First-principles data

| crystal | symmetry | case | experimental value | method | remark | volume [Å³/atom] |
|---|---|---|---|---|---|---|
| AgHg<sub>2</sub>BS<sub>4</sub> | I-4 | - | - | PBEsol | - | 20.2 |
| CF<sub>5</sub>NS<sub>2</sub> | P-1 | under 2 GPa | CF5NS2 (P-1) at ambient pressure: volume = 15.72 Å³/atom (diffraction) | r2SCAN+D3(BJ) | - | 13.1 |
| Ni<sub>9</sub>CuAg<sub>2</sub> | C2/m | - | - | r²SCAN | - | 11.8 |
| Ag<sub>2</sub>RhO<sub>2</sub>F | P-3m1 | - | - | SevenNet-0 (machine-learned potential) | - | 13.3 |
| Al₄TeSeS₂ | R3m, #160 | - | - | rVV10 | - | 25.5 |
| NaIrSe<sub>2</sub> | P-3m1 | - | - | PET-OMat-S (machine-learned potential) | - | 21.2 |
| KAuH3 | I4/mmm | - | - | r²SCAN | - | 14.4 |
| ZnO | F-43m | +4.5% uniaxial strain along [001] | unstrained ZnO (P63mc): volume = 11.80 Å³/atom (diffraction) | TM | - | 12.0 |
| V3Sn | P4/mmm | - | V3Sn (Pm-3n): volume = 15.23 Å³/atom (diffraction) | BEEF-vdW | - | 15.5 |
| WIr<sub>2</sub>Cu | I4/mmm | - | - | BEEF-vdW | - | 14.4 |
| ScGaAl<sub>2</sub>N<sub>4</sub> | Pm | biaxial ε<sub>∥</sub> = -1.5%, (100) plane | - | PET-OMat-S (machine-learned potential) | - | 11.6 |
| Sr<sub>2</sub>Zn<sub>3</sub>HgAl<sub>4</sub> | Amm2 | - | - | r²SCAN | - | 21.1 |
| La<sub>2</sub>Ag<sub>3</sub>Cu | Cm | - | - | PBEsol | - | 22.3 |
| LuSbO<sub>4</sub> | I4<sub>1</sub>/a | - | - | PET-OMat-S+D3(BJ) (machine-learned potential) | - | 12.0 |
| SiGeS2Se2 | C2/m | - | - | r2SCAN+D3(BJ) | - | 20.5 |
| CsRbWF<sub>6</sub> | P3m1 | - | - | PBEsol | - | 17.8 |
| SbInO3 | Pna21 | - | - | PBEsol | - | 13.7 |
| Cs2RbIrCl6 | Fm-3m | - | - | PBEsol | - | 30.8 |
| LuCuO<sub>2</sub> | P6<sub>3</sub>/mmc | - | - | PET-OMAD-S (machine-learned potential) | - | 14.2 |
| Si<sub>2</sub>Se<sub>3</sub>O | C2 | - | - | PBEsol | - | 23.2 |
| InTlAl3Sb5 | Imm2 | - | - | PBEsol | - | 31.6 |
| CaMo2O4 | I41/amd | - | - | r2SCAN0 | - | 12.2 |
| ZrNb<sub>3</sub>C<sub>4</sub> | Pm-3m | - | - | rSCAN | - | 11.7 |
| ZrVI<sub>6</sub> | P-31m | - | - | LDA | not the ground state | 33.5 |
| TiWMo₂Si₈ | Pmmm | - | - | HSEsol | - | 13.2 |
| Nb<sub>6</sub>IrPt | Pm-3 | - | - | LDA | - | 16.5 |
| LaAgSb2 | P4/nmm | - | - | BEEF-vdW | - | 27.4 |
| KMgAuSe<sub>2</sub> | P2/c | - | - | r²SCAN | - | 27.7 |
| TiTe<sub>2</sub> | Pbcn | - | TiTe2 (P-3m1): volume = 26.76 Å³/atom (diffraction) | r²SCAN | - | 27.6 |
| zinc-blende GaN | - | under 12 GPa | GaN (P63mc) at ambient pressure: volume = 11.52 Å³/atom (diffraction) | PBEsol | - | 10.7 |
| PbVO2H | P4/mmm | - | - | AM05 | not the ground state; doubtful | 11.3 |
| Sc<sub>2</sub>MnNbO<sub>7</sub> | Cm | - | - | PET-OMat-S (machine-learned potential) | - | 14.1 |